Calculations on Cs$_{2}$SiF$_{6}$ (Fm-3m, No. 225) with r2SCAN meta-GGA yield an E$_{ST}$(h⁺) of 1.73 eV and a self-trapped hole level depth of 5.88 eV.
With DD-RSH-CAM with spin-orbit coupling, we obtain for CdBr (cadmium bromide) (P-3m1, No. 164) a theoretical smallest vertical gap relative to the band gap E$_{g}$, both from DD-RSH-CAM of 0.73 eV.
Calculations on the Th-Ga compound ThGa (Cmcm, No. 63) with DFT (PBE) yield a D$_{calc}$ of 9.72 g/cm³, a formation energy ΔE$_{cp}$ relative to the most competing phases of -21 meV atom⁻¹, a cohesive energy E$_{c}$ of 4.98 eV/atom and a N(E$_{F}$) of 0.93 per eV per atom.
With Quantum ESPRESSO (PBE), we obtain for 10 µm of 2H-BN, doped to 5e16 cm⁻³ a reverse breakdown voltage V$_{BR}$ of 1460 V, an electric field F at α$_{e}$ = 10⁴ cm⁻¹ of 8.73 MV/cm and a hole ionization threshold of 7.11 eV.
Calculations on SrCu$_{2}$SiSe$_{4}$ (Ama2, No. 40) with HSE06 hybrid DFT yield a theoretical smallest valence-to-conduction band separation at the same k-point of 2.53 eV.
Calculations on a (01-12)-oriented surface of Pt-Ag compound PtAg$_{2}$ (P-3m1, No. 164) with r2SCAN meta-GGA yield a surface energy σ of 1.26 J m⁻².
With r2SCAN+rVV10, we obtain for the Cs-La-Pt compound CsLaPt$_{4}$ (P3m1, No. 156) a formation energy per atom of -0.66 eV/atom.
Calculations on Ni$_{5}$CuGe$_{2}$ (nickel copper germanide) (P4/mmm, No. 123) with r2SCAN meta-GGA yield a V/N of 11.2 Å3/atom.
Calculations on LaThPbSb (lanthanum thorium lead antimonide) (Pmm2, No. 25) with DFT (PBEsol) yield a V/N of 33.0 Å3/atom.
Calculations on Cu(111) at −1% strain, 165 °C, 100 Pa with VASP (RPBE) (remark: counted from water less hydrogen) yield a ΔE_O of 1.08 eV.
Calculations on ilmenite NaBiO$_{3}$ with DFT (PBEsol) yield a V/N of 14.5 Å3/atom. Measurements on NaBiO3 (R-3) find a volume of 14.30 Å³/atom (diffraction).
With HSE06 hybrid DFT, we obtain for B2 CsH a theoretical E$_{gap}$ of 3.62 eV. When CsH (Fm-3m) is measured, the band gap is 4.4 eV (at zero pressure).